First-principles data

Task: estimate the DFT (PBE) result for cubic BaZrO3 in Pm-3m, #221.
Answer: lowest q = 0 optical phonon frequency ν_opt (minus sign if imaginary) 95.49 cm⁻¹

Q: What does PBE+U give for EuGa2P2 in P2/m, #10?
A: The net magnetic moment μ is 1.40 Bohr magnetons per atom.

Q: What does PET-MAD-S 1.6 (machine-learned potential) give for IrNiGeSi in Pm (-2.25% biaxial strain in the (001) plane)?
A: The average volume per atom is 13.5 Å³/atom.

Task: estimate the r2SCAN meta-GGA result for Sr2ZnBi2 in Ibam, #72 (-1.2% strain applied along the [001] axis).
Answer: a-axis lattice constant 7.069 Å, unit-cell parameter b 13.87 Å, lattice constant c 6.836 Å, D_calc 6.525 g/cm^3, mean nearest-neighbour distance 3.005 Å and shortest Bi–neighbor distance in the first coordination shell 2.825 Å

Task: estimate the DFT (PBEsol) result for Li in Fm-3m, #225.
Answer: average volume per atom 20.0 Å³/atom
In experiments on it, the volume is 21.35 Å³/atom (diffraction).

Task: estimate the DFT (PBEsol) result for Li2O in Fm-3m, #225 (+2.4% (001) biaxial strain).
Answer: E_strained − E_unstrained 6.226 meV/atom and average in-plane stress (tensile positive) 4.998 GPa

Q: What does PBEsol+D3(BJ) give for AuAlAsBr in R3m, #160?
A: The average volume per atom is 24.5 Å³/atom.

Q: What does AM05 give for WP in F-43m, #216 (10 GPa)?
A: The density of states within about 0.2 eV of the Fermi energy is 1.304 states/eV per atom and the enthalpy per atom referenced to the WC-type polymorph is 1490 meV/atom.

Q: What does DFT (PBEsol) give for NaCl-type LaS?
A: The average volume per atom is 24.4 Å³/atom.
As measured, it has a volume of 25.08 Å³/atom (diffraction).

Q: What does DFT (PBE) give for Ga2AlAs2Sb in P3m1?
A: The a-axis lattice constant is 4.177 Å, the lattice constant c is 10.22 Å, the D_calc is 4.710 g/cm^3 and the mean nearest-neighbour distance is 2.518 Å.

Task: estimate the rev-vdW-DF2 result for hexagonal BN.
Answer: polycrystalline shear modulus in the Voigt-Reuss-Hill approximation 92.92 GPa, Hill-averaged Young's modulus 227.8 GPa and structural energy difference relative to the P-6m2 form 2.37 meV/atom
In experiments on it, the Young's modulus is 85.5 GPa (hexagonal, ceramic, 298 K, hot-pressed, parallel to pressing direction). In experiments on BN (cubic (c-BN), F-43m), the shear modulus is 405 GPa.

Task: estimate the SCAN result for fcc Ir in Fm-3m.
Answer: density of states within about 0.2 eV of the Fermi energy 0.776 states/eV per atom and Fermi velocity averaged over the Fermi surface 8.676 10⁵ m/s

Task: estimate the Stillinger-Weber (force field) result for a two-dimensional (2D) nanosheet of WTe2 (biaxial strain ε∥ = -1%) (remark: without LO-TO splitting).
Answer: ω_max(Γ) 264 cm⁻¹

Task: estimate the PW91 result for Si4Ge3Sn in Pm, #6.
Answer: computed energy band gap 0.00 eV

Task: estimate the r2SCAN meta-GGA result for InScAl2N4 in P3m1, #156 (6 GPa).
Answer: average volume per atom 12.2 Å³/atom

Q: What does DFT (PBEsol) give for K3Br2I in P-6m2, #187?
A: The elastic stiffness coefficient c13 is 8.92 GPa, the elastic stiffness coefficient c33 is 30.55 GPa, the elastic stiffness coefficient c44 is 8.17 GPa, the Poisson's ratio from the Hill-averaged bulk and shear moduli is 0.297, the polycrystalline longitudinal sound velocity is 2.779 km/s and the aggregate shear-wave velocity VS is 1.492 km/s.

Q: What does DFT (PBEsol) give for GeC7 in P-43m, #215?
A: The mh* (harmonic average over directions) is 0.351 m0.

Q: What does PET-OMat-S (machine-learned potential) give for CoCu2Al in Immm?
A: The ΔHf is -0.13 eV/atom.

Q: What does PET-OMat-S (machine-learned potential) give for cubic K3ScF6?
A: The average volume per atom is 18.8 Å³/atom.

Q: What does MACE-MPA-0+D3(BJ) (machine-learned potential) give for Si3P4 in P63/m, #176 (0.5 GPa)?
A: The average volume per atom is 20.4 Å³/atom.

Task: estimate the PET-OMat-S (machine-learned potential) result for CoNi2Fe3 in P3m1.
Answer: ΔHf 0.00 eV/atom

Q: What does r²SCAN0 give for BNbO4 in I41/amd (+4.5% shear strain between [110] and [001])?
A: The computed energy band gap is 5.14 eV.

Q: What does HSE06@PBE give for WMoSe4 in P-6m2, #187 (-1% (0001) biaxial strain)?
A: The computed energy band gap is 1.22 eV.
As measured, Mo0.5W0.5Se2 (monolayer, P63/mmc) has an optical gap of 1.65 eV (monolayer, 12 K, photoluminescence).

Q: What does DFT (PBE) give for GaSn in Imm2, #44 (-1% (001) biaxial strain)?
A: The computed energy band gap is 0.00 eV.

Task: estimate the r2SCAN meta-GGA result for Nb in Im-3m (at 4 GPa).
Answer: computed energy band gap 0.00 eV
As measured, Nb (Im-3m) at ambient pressure has a band gap of 0 eV (a metal, no gap).

Task: estimate the rigid-ion Morse (force field) result for Ca2ZrTiO6 in P4mm (remark: doubtful: it relaxed to a cell whose proportions differ from the given one's by over 8%).
Answer: elastic stiffness coefficient c44 79.65 GPa, Poisson's ratio from the Hill-averaged bulk and shear moduli 0.264, polycrystalline longitudinal sound velocity 8.801 km/s, aggregate shear-wave velocity VS 4.987 km/s and ΘD (elastic) 705.1 K

Q: What does DFT (PBE) give for Fe7Pt8Co in Cmmm, #65?
A: The density of states within about 0.4 eV of the Fermi energy is 0.791 states/eV per atom, the spin polarisation of the electronic states near the Fermi level is -36.78 % and the maximum atom-resolved spin moment is 2.938 μ_B.

Q: What does LDA+U give for CsLiMoSe4 in F-43m?
A: The CBM effective mass is 3.54 m0.

Task: estimate the PBE+U result for Sr2NiB2O6 in P21/c, #14.
Answer: a-axis lattice constant 5.901 Å, unit-cell parameter b 8.860 Å, lattice constant c 6.157 Å and conventional unit cell angle β 117.8 °

Task: estimate the PET-OMat-S (machine-learned potential) result for Ba2MnFeO6 in P4/mmm, #123.
Answer: average volume per atom 13.0 Å³/atom

Q: What does SevenNet-0 (machine-learned potential) give for Hf2SnSiO8 in I-4m2, #119?
A: The elastic stiffness coefficient c44 is 38.69 GPa, the Poisson's ratio from the Hill-averaged bulk and shear moduli is 0.357, the polycrystalline longitudinal sound velocity is 6.214 km/s, the aggregate shear-wave velocity VS is 2.927 km/s and the ΘD (elastic) is 426.4 K.

Task: estimate the DFT (PBE) result for Cr2OSBr2 in Pmm2, #25.
Answer: maximum atom-resolved spin moment 3.306 μ_B